crystal  symmetry  system  experiment  method  mean atomic volume [Å3/atom]
Ti3Mn4Sb  Im-3m  -  -  DFT-r2SCAN  15.1
Zr2RuO6  Pmn2_1  -  -  DFT-r2SCAN  12.0
PtGaTe3  R-3  non-spin-polarized  -  r2SCAN+rVV10  27.2
MgCoTe3  R-3  -  -  r2SCAN+rVV10  24.3
BaY2SnSe6  Pnnm  -  -  DFT-r2SCAN  29.0
Zr3O  P6_3/mmc  -  Zr3O (R-3c): volume = 17.83 Å³/atom (diffraction)  DFT-r2SCAN  18.1
Ta2PbSe  P4/nmm  -  -  DFT-r2SCAN  22.8
Cu3MgO4  Pmm2  -  -  r2SCAN+U  9.9
Cu2SnPS4F  P2  -  -  r2SCAN+rVV10  18.9
Ni5GeO4(BO3)2  P21/c  -  -  r2SCAN+U  9.2
CuGe3  P-3m1  -  -  DFT-r2SCAN  20.0
Mg6Ni3Fe2O12  P-3m1  -  -  r2SCAN+U  9.7
Mn2CoAl2Ge  P4/mmm  -  -  DFT-r2SCAN  13.3
CoPb  P63/mmc  -  -  DFT-r2SCAN  19.2
Mg2Ga2PN5  Cc  -  -  r2SCAN+rVV10  11.0
Cs2Au2Hg  I4/mmm  -  -  DFT-r2SCAN  47.0